Calculated properties

r2SCAN meta-GGA predicts that Ho5Tl4 (P63/mcm) (remark: 4f moments left out; the magnetic order is undecided) has a net magnetic moment of 0.05 μB per atom.
r2SCAN+rVV10 predicts that spinel Al2ZnSe4 has a binding energy of a hydrogen-like donor of 52.5 meV, an orbital radius of a hydrogen-like donor of 11.6 Å and a static permittivity that screens a point charge of 11.7.
r2SCAN meta-GGA gives RuNi16Mn15 (Fm-3m) a density of 7.80 g/cm³, an energy above competing phases of 35 meV/atom, a cohesive energy of 4.28 eV/atom and a states at Fermi level of 0.59 per eV per atom.
r2SCAN meta-GGA gives the (201) surface of YNb2O5N (Pnma) an ionization potential of 5.48 eV.
r2SCAN+U gives Cu2Y2O5 (Pna21) a bulk modulus of 130 GPa.
r2SCAN+U predicts that CoSb2O4 (P42/mbc) has a formation energy of -1.45 eV per atom.
r2SCAN meta-GGA predicts that Zr3Hf2N4 (3 1 -2) (C2/m) (slab: large) has an adsorption energy of H by r2SCAN of -0.63 eV.
r2SCAN+U gives VMo31O48 (R3) a bulk modulus of 197 GPa.
r2SCAN meta-GGA gives In3LaS6 (P21/m) a net magnetic moment of 0.00 μB per atom.
r2SCAN meta-GGA predicts that body-centered tetragonal In has a volume of 26.3 Å³ per atom. When In (I4/mmm) is measured, the volume is 26.14 Å³/atom (diffraction).
r2SCAN meta-GGA predicts that Ta2AuS4 (Imm2) has a density of 7.65 g/cm³, an energy above competing phases of 21 meV/atom, a cohesive energy of 5.46 eV/atom and a states at Fermi level of 0.46 per eV per atom.
r2SCAN meta-GGA predicts that GaPt15Si24 (P3m1) has a net magnetic moment of 0.00 μB per atom.
r2SCAN meta-GGA predicts that Hf3GeN (Cmcm) has a calculated band gap of 0.00 eV.
HSE06 hybrid DFT gives CdMgS2 (P-4m2) a calculated band gap of 3.15 eV.
r2SCAN meta-GGA predicts that a neutral S vacancy in Cu2In2TeS3 (C2) has a change of the net moment by a vacancy of 0.00 μB.
r2SCAN meta-GGA predicts that the (11-20) surface of wurtzite InN (P63mc) has a surface energy of 1.53 J/m².
r2SCAN+U predicts that NiY2BaO5 (Immm) has a largest atomic moment of 1.61 μB, a magnetisation of 0.00 T and a lead of parallel spins over the best other order of -57 meV per magnetic atom.
r2SCAN+rVV10 predicts that Ba3OSe2 (C2/c) has a net magnetic moment of 0.00 μB per atom.
r2SCAN meta-GGA gives MnAu3Br6O18 (P-1) (remark: the magnetic order is undecided) a net magnetic moment of 0.14 μB per atom.
RPBE gives the (100) surface of CaMgPt2P2 (Pmc21) an adsorption energy of H by RPBE of -0.75 eV.
r2SCAN+U gives Ge2MoO6 (C2/c) a net magnetic moment of 0.22 μB per atom.
r2SCAN meta-GGA gives NbTa11Ca8O38 (1 0 -1) (P2) a surface energy of 1.03 J/m².
r2SCAN+rVV10 gives Al2InAu6 (I4/mmm) a shear modulus of 19 GPa and a Young's modulus of 56 GPa.
DFT (PBEsol) predicts that AlGaHf4C2 (P-6m2) has a formation energy of -0.77 eV per atom.
r2SCAN meta-GGA gives the (110) surface of Cs2KAuGe4 (Pmmn) a surface energy of 0.21 J/m².
r2SCAN+rVV10 gives BeCd3Se4 (P-43m) a shear modulus of 20 GPa and a Young's modulus of 55 GPa.
r2SCAN meta-GGA predicts that the (010) surface of Ca3Pd4Si4 (Immm) has a work function of 3.83 eV.
r2SCAN+rVV10 predicts that AlGa3N4 (0 0 1) (Pm) has a semilocal electron affinity of 3.11 eV and a semilocal ionisation energy of 6.13 eV.
r2SCAN meta-GGA predicts that Ni4Ca3Ge4 (3 1 0) (I-43m) (no spin) has a surface energy of 1.21 J/m².
r2SCAN+D4 predicts that Ta3Te4S2 (C2/m) has a density of 8.10 g/cm³, an energy above competing phases of 66 meV/atom and a states at Fermi level of 0.31 per eV per atom.
r2SCAN meta-GGA predicts that a neutral Ga vacancy in Tm2GaTe (Cmcm) (remark: 4f moments left out) has a change of the net moment by a vacancy of 0.00 μB.
HSE06 hybrid DFT predicts that K2NiF4-type Ca2GeO4 has a calculated least direct gap of 5.61 eV and a calculated band gap with spin-orbit coupling of 5.09 eV.